Simulation summary

Task: estimate the GGA-PBEsol result for MoRu8 (I4/mmm).
Answer: elastic constant C33 489.4 GPa, elastic constant C44 244.8 GPa, Voigt-Reuss-Hill Poisson ratio ν_VRH 0.270, longitudinal sound velocity vl (polycrystalline) 6.842 km s⁻¹, polycrystalline transverse sound velocity 3.839 km s⁻¹ and ΘD (elastic) 532.9 K

Task: estimate the vdW-DF result for thiourea phase V (thiocarbamide).
Answer: harmonic mean of the directional hole effective masses 1.486 mₑ

Task: estimate the r2SCAN meta-GGA result for monoclinic disilver carbonate (-1% uniaxial strain along [001]).
Answer: average volume per atom 12.5 Å3/atom
In experiments on unstrained Ag2CO3 (P21/m), the volume is 12.57 Å³/atom (diffraction).

Q: What does GGA-PBEsol give for CaCu3PdZn2 (Fmm2) (+1.6% biaxial strain in the (001) plane, other dimensions held) (remark: doubtful)?
A: The electronic DOS in a window of about ±0.2 eV centered on the Fermi energy is 0.362 states/eV per atom.

Q: What does DFT-LDA give for TlSbF8 (Amm2) (remark: doubtful: it relaxed to a cell whose proportions differ from the given one's by over 8%)?
A: The ΔHf is -2.24 eV/atom.

Q: What does RPA@PBEsol give for FePdNi (P-6m2) (remark: doubtful: it includes the strain energy of another functional's geometry)?
A: The energy difference ΔE with respect to the C2/m phase is 75.27 meV per atom.

Q: What does HSE06 hybrid DFT give for ordered Cs1.5K1.5Sb (R-3m)?
A: The calculated electronic band gap is 0.17 eV.

Task: estimate the GGA-PBEsol result for KRb2Ag3O6 (C2/m) (C2/m order with 67% unlike pairs).
Answer: ΔHf -0.73 eV/atom

Task: estimate the GGA-PBEsol result for Dy2O3 (P-3m1).
Answer: average volume per atom 13.2 Å3/atom
As measured, Dy2O3 (Ia-3) has a volume of 15.01 Å³/atom (diffraction).

Task: estimate the PET-OMAD-S (machine-learned potential) result for V2Pd (Cmcm).
Answer: K0 200 GPa

Q: What does PBEsol+D3 give for C16F8I2 (P21/c) (at 6 GPa) (remark: doubtful)?
A: The harmonic mean of the directional hole effective masses is 1.769 mₑ.

Task: estimate the HSE06 hybrid DFT result for CsGaTe2 (Ama2) (+1.5% shear strain between [100] and [001]).
Answer: mean distance to the closest neighbouring atom 2.947 angstrom, shortest Ga nearest-neighbour distance 2.625 angstrom and longest Ga bond length in the first coordination shell 2.646 angstrom